When NbAu2 (P6/mmm) is measured, a = 4.61, c = 2.72 Å (diffraction).
Q: What does r²SCAN give for NbAu2 in P6/mmm?
A: The cell parameter a is 4.668 angstrom.

When VCl3 (R-3) is measured, the volume is 22.62 Å³/atom (diffraction).
Q: What does PET-OMat (a learned potential that was trained on PBE), at its own relaxed structure and not DFT's give for VCl3 in R-3?
A: The atomic volume is 26.7 A^3/atom.

Measurements on PdSn2 (I41/acd) find a = 6.491, c = 24.353 Å (diffraction).
Task: estimate the B3LYP result for α-PdSn2.
Answer: cell parameter a 6.683 angstrom and c 24.881 angstrom

Experiment gives Cs4Ge(P2Se6)2 (orthorhombic) a band gap of 2.0 eV.
Q: What does HISS give for Cs4Ge(P2Se6)2 in Pca21 (on the r2SCAN+rVV10 structure)?
A: The calculated VBM–CBM gap is 2.44 eV.

Q: What does r²SCAN give for ZrSiS in P4/nmm, tetragonal?
A: The P-wave velocity is 7.26 km s⁻¹, the transverse speed of sound is 4.38 km s⁻¹ and the Debye temperature θD is 557 K.

Measurements on BaSi2O5 (Pnma) find a = 13.512, b = 7.69, c = 4.634 Å (diffraction, on the paper's own axes).
Q: What does r²SCANh give for orthorhombic BaSi2O5?
A: The cell parameter a is 13.538 angstrom, the length of lattice vector b is 7.687 angstrom and the c is 4.628 angstrom.

Measurements on RbPSe6 (Pca21) find a volume of 28.92 Å³/atom (293 K, diffraction).
Task: estimate the r²SCANh result for RbPSe6 in Pca21, orthorhombic.
Answer: atomic volume 30.6 A^3/atom

Measurements on ZrSe2 (P-3m1) find a band gap of 1.1 eV (1T).
Q: What does QSGW with the vertex give for 1T-ZrSe2 in P-3m1 (on the r2SCAN+rVV10 structure)?
A: The calculated VBM–CBM gap is 1.28 eV.

Task: estimate the r²SCAN result for the yttrium scandium aluminum oxide Y3Sc2Al3O12 in Ia-3d, cubic.
Answer: cohesive energy per atom 6.97 eV atom⁻¹

Experiment gives GdFe3(BO3)4 (R32) a volume of 9.87 Å³/atom (297 K, diffraction).
Q: What does RPBE give for huntite-type GdFe3(BO3)4?
A: The atomic volume is 10.6 A^3/atom.

Experimentally, Ag2WO4 (phase not stated) has a formation enthalpy of -221.2 kcal/mol (298 K).
Q: What does PBE+U give for Ag2WO4 in Pnn2?
A: The formation enthalpy is -1.34 eV atom⁻¹.

Task: estimate the r²SCAN+rVV10 result for hauerite (MnS2).
Answer: calculated direct gap Eg^dir 1.21 eV